## Y2HfNbSi2 (P-4m2)
PET-OMat-S (machine-learned potential) results
elastic stiffness coefficient c44: 51.84 GPa
Poisson's ratio from the Hill-averaged bulk and shear moduli: 0.317

## CdPdNiIn (F-43m)
DFT-PBEsol results
elastic stiffness coefficient c44: 69.60 GPa
direction-averaged Drude plasma frequency: 7.033 eV
directionally averaged resistivity–mean free path product: 8.118 10⁻¹⁶ Ω m²
Poisson's ratio from the Hill-averaged bulk and shear moduli: 0.403

## BeCd4Te5 (I-4)
PET-OMat-S (machine-learned potential) results
elastic stiffness coefficient c44: 22.44 GPa
Poisson's ratio from the Hill-averaged bulk and shear moduli: 0.311
v_L (polycrystal): 3.308 km/s
polycrystalline transverse sound velocity: 1.732 km/s
elastic-constant Debye temperature T_D: 179.8 K

## In2PdNi (P4/mmm)
PET-OMat-S (machine-learned potential) results
elastic stiffness coefficient c44: 52.10 GPa
Poisson's ratio from the Hill-averaged bulk and shear moduli: 0.361
v_L (polycrystal): 3.995 km/s
polycrystalline transverse sound velocity: 1.864 km/s
elastic-constant Debye temperature T_D: 243.3 K

## SbInSe2 (R-3m)
DFT-r2SCAN results
elastic stiffness coefficient c44: 35.83 GPa
Poisson's ratio from the Hill-averaged bulk and shear moduli: 0.266
v_L (polycrystal): 3.413 km/s
polycrystalline transverse sound velocity: 1.929 km/s
elastic-constant Debye temperature T_D: 212.2 K

## MgHfIrIn (F-43m)
DFT-PBEsol results
elastic stiffness coefficient c44: 102.3 GPa
Poisson's ratio from the Hill-averaged bulk and shear moduli: 0.342

## Nb4W5 (P-3m1)
PET-OMat-S (machine-learned potential) results
elastic stiffness coefficient c44: 81.90 GPa
Poisson's ratio from the Hill-averaged bulk and shear moduli: 0.359
v_L (polycrystal): 4.850 km/s
polycrystalline transverse sound velocity: 2.271 km/s
elastic-constant Debye temperature T_D: 295.9 K

## CuHg2AlSe4 (I-4)
PET-MAD-S 1.6 (machine-learned potential) results
elastic stiffness coefficient c44: 27.12 GPa
Poisson's ratio from the Hill-averaged bulk and shear moduli: 0.351
v_L (polycrystal): 3.494 km/s
polycrystalline transverse sound velocity: 1.674 km/s
elastic-constant Debye temperature T_D: 190.9 K

## Sr2AuO2Br (R-3m)
SevenNet-l3i5 (machine-learned potential) results
elastic stiffness coefficient c44: 11.54 GPa
Poisson's ratio from the Hill-averaged bulk and shear moduli: 0.350
v_L (polycrystal): 3.489 km/s
polycrystalline transverse sound velocity: 1.677 km/s
elastic-constant Debye temperature T_D: 195.3 K

## NiCo3Si4 (R3)
PET-OMAD-S (machine-learned potential) results
elastic stiffness coefficient c44: 102.2 GPa
Poisson's ratio from the Hill-averaged bulk and shear moduli: 0.288
v_L (polycrystal): 7.370 km/s
polycrystalline transverse sound velocity: 4.019 km/s
elastic-constant Debye temperature T_D: 606.6 K

## Sr2PdSe (R-3m)
PET-OMat-S (machine-learned potential) results
elastic stiffness coefficient c44: 25.53 GPa
Poisson's ratio from the Hill-averaged bulk and shear moduli: 0.260
v_L (polycrystal): 3.556 km/s
polycrystalline transverse sound velocity: 2.026 km/s
elastic-constant Debye temperature T_D: 213.2 K

## NaLi2AgI4 (I-42m)
MACE-MPA-0 (machine-learned potential) results
elastic stiffness coefficient c44: 4.14 GPa
Poisson's ratio from the Hill-averaged bulk and shear moduli: 0.414
v_L (polycrystal): 2.270 km/s
polycrystalline transverse sound velocity: 0.869 km/s
elastic-constant Debye temperature T_D: 87.69 K

## ScAlSn (I4/mmm)
PET-OMat-S (machine-learned potential) results
elastic stiffness coefficient c44: 14.86 GPa
Poisson's ratio from the Hill-averaged bulk and shear moduli: 0.325
v_L (polycrystal): 4.580 km/s
polycrystalline transverse sound velocity: 2.335 km/s
elastic-constant Debye temperature T_D: 280.8 K

## TaPd (P4/mmm)
PET-OMat-S (machine-learned potential) results
elastic stiffness coefficient c44: 122.5 GPa
Poisson's ratio from the Hill-averaged bulk and shear moduli: 0.316
v_L (polycrystal): 4.643 km/s
polycrystalline transverse sound velocity: 2.410 km/s
elastic-constant Debye temperature T_D: 316.4 K

## InAl4N5 (I-4)
PET-OMAD-S (machine-learned potential) results
elastic stiffness coefficient c44: 139.2 GPa
Poisson's ratio from the Hill-averaged bulk and shear moduli: 0.278
hardness (Vickers, empirical estimate): 14.29 GPa
v_L (polycrystal): 8.479 km/s
polycrystalline transverse sound velocity: 4.698 km/s
elastic-constant Debye temperature T_D: 693.6 K

## In2Ga2AlSb5 (R3m)
PET-MAD-S 1.6 (machine-learned potential) results
elastic stiffness coefficient c44: 21.06 GPa
Poisson's ratio from the Hill-averaged bulk and shear moduli: 0.277
hardness (Vickers, empirical estimate): 3.599 GPa
v_L (polycrystal): 3.818 km/s
polycrystalline transverse sound velocity: 2.120 km/s
elastic-constant Debye temperature T_D: 222.7 K

## Na4BaP2 (R-3m)
PET-MAD-S 1.6 (machine-learned potential) results
elastic stiffness coefficient c44: 17.19 GPa
Poisson's ratio from the Hill-averaged bulk and shear moduli: 0.227
v_L (polycrystal): 4.631 km/s
polycrystalline transverse sound velocity: 2.753 km/s
elastic-constant Debye temperature T_D: 309.4 K

## Ni3Pd (I4/mmm)
MACE-MPA-0 (machine-learned potential) results
elastic stiffness coefficient c44: 113.0 GPa
Poisson's ratio from the Hill-averaged bulk and shear moduli: 0.312
v_L (polycrystal): 5.605 km/s
polycrystalline transverse sound velocity: 2.927 km/s
elastic-constant Debye temperature T_D: 424.6 K

## MgWRh2 (P4/mmm)
PET-OMAD-S (machine-learned potential) results
elastic stiffness coefficient c44: 117.6 GPa
Poisson's ratio from the Hill-averaged bulk and shear moduli: 0.280
v_L (polycrystal): 4.975 km/s
polycrystalline transverse sound velocity: 2.750 km/s
elastic-constant Debye temperature T_D: 373.1 K

## ZrIrCoAl (F-43m)
DFT-HSE06 results
elastic stiffness coefficient c44: 108.9 GPa
largest atomic spin magnetic moment: 1.615 μ_B
Poisson's ratio from the Hill-averaged bulk and shear moduli: 0.287
v_L (polycrystal): 5.470 km/s
polycrystalline transverse sound velocity: 2.989 km/s
elastic-constant Debye temperature T_D: 400.7 K

## SnPb2SSe2 (P-3m1)
PET-OMAD-S (machine-learned potential) results
elastic stiffness coefficient c44: 42.96 GPa
Poisson's ratio from the Hill-averaged bulk and shear moduli: 0.299
v_L (polycrystal): 3.277 km/s
polycrystalline transverse sound velocity: 1.754 km/s
elastic-constant Debye temperature T_D: 194.8 K

## InBSb2 (R3m)
SevenNet-l3i5 (machine-learned potential) results
elastic stiffness coefficient c44: 1.14 GPa
Poisson's ratio from the Hill-averaged bulk and shear moduli: 0.419

## CdHg2Zn2S5 (R3m)
SevenNet-0 (machine-learned potential) results
elastic stiffness coefficient c44: 14.68 GPa
Poisson's ratio from the Hill-averaged bulk and shear moduli: 0.356
v_L (polycrystal): 3.731 km/s
polycrystalline transverse sound velocity: 1.764 km/s
elastic-constant Debye temperature T_D: 204.7 K

## SrCa2Au3 (P4/mmm)
PET-OMAD-S (machine-learned potential) results
elastic stiffness coefficient c44: 23.64 GPa
Poisson's ratio from the Hill-averaged bulk and shear moduli: 0.311
v_L (polycrystal): 3.013 km/s
polycrystalline transverse sound velocity: 1.577 km/s
elastic-constant Debye temperature T_D: 182.2 K

## BeHgMg2Te4 (R3m)
MACE-MPA-0 (machine-learned potential) results
elastic stiffness coefficient c44: 11.72 GPa
Poisson's ratio from the Hill-averaged bulk and shear moduli: 0.343
v_L (polycrystal): 3.482 km/s
polycrystalline transverse sound velocity: 1.704 km/s
elastic-constant Debye temperature T_D: 179.6 K

## KTaN2 (I-42d)
PET-MAD-S 1.6+D3(BJ) (machine-learned potential) results
elastic stiffness coefficient c44: 18.51 GPa
Poisson's ratio from the Hill-averaged bulk and shear moduli: 0.323
v_L (polycrystal): 3.895 km/s
polycrystalline transverse sound velocity: 1.993 km/s
elastic-constant Debye temperature T_D: 253.0 K

## GaAl2N2P (I-4m2)
PET-OMat-S (machine-learned potential) results
elastic stiffness coefficient c44: 83.62 GPa
Poisson's ratio from the Hill-averaged bulk and shear moduli: 0.282
hardness (Vickers, empirical estimate): 10.15 GPa
v_L (polycrystal): 7.793 km/s
polycrystalline transverse sound velocity: 4.297 km/s
elastic-constant Debye temperature T_D: 593.1 K

## LiNbO3-type MgTiO3 (R3c)
SevenNet-l3i5 (machine-learned potential) results
elastic stiffness coefficient c44: 54.05 GPa
Poisson's ratio from the Hill-averaged bulk and shear moduli: 0.315
v_L (polycrystal): 7.976 km/s
polycrystalline transverse sound velocity: 4.147 km/s
elastic-constant Debye temperature T_D: 630.3 K
expt.: MgTiO3 (R-3): Debye temperature 687 K (from elastic constants, from the density and sound velocities measured by Liebermann); MgTiO3 (ilmenite structure, R-3): longitudinal speed of sound 8.38 km/s (polycrystal), transverse speed of sound 4.49 km/s (polycrystal)

## PtAgCu2 (I4/mmm)
PET-MAD-S 1.6 (machine-learned potential) results
elastic stiffness coefficient c44: 81.50 GPa
Poisson's ratio from the Hill-averaged bulk and shear moduli: 0.363
v_L (polycrystal): 4.095 km/s
polycrystalline transverse sound velocity: 1.901 km/s
elastic-constant Debye temperature T_D: 265.0 K

## Ti4IrPd (P4/mmm)
PET-OMat-S (machine-learned potential) results
elastic stiffness coefficient c44: 94.72 GPa
Poisson's ratio from the Hill-averaged bulk and shear moduli: 0.304
v_L (polycrystal): 5.317 km/s
polycrystalline transverse sound velocity: 2.821 km/s
elastic-constant Debye temperature T_D: 374.0 K

## Al4NAs2P (R3m)
DFT-PBEsol results
elastic stiffness coefficient c44: 35.44 GPa
Poisson's ratio from the Hill-averaged bulk and shear moduli: 0.338
hardness (Vickers, empirical estimate): 4.783 GPa
v_L (polycrystal): 6.235 km/s
polycrystalline transverse sound velocity: 3.084 km/s
elastic-constant Debye temperature T_D: 387.1 K

## BaCdPb (P63/mmc)
PET-OMAD-S (machine-learned potential) results
remark: doubtful: it relaxed to a cell whose proportions differ from the given one's by over 8%
elastic stiffness coefficient c44: 20.82 GPa
Poisson's ratio from the Hill-averaged bulk and shear moduli: 0.228
v_L (polycrystal): 2.542 km/s
polycrystalline transverse sound velocity: 1.509 km/s
elastic-constant Debye temperature T_D: 154.5 K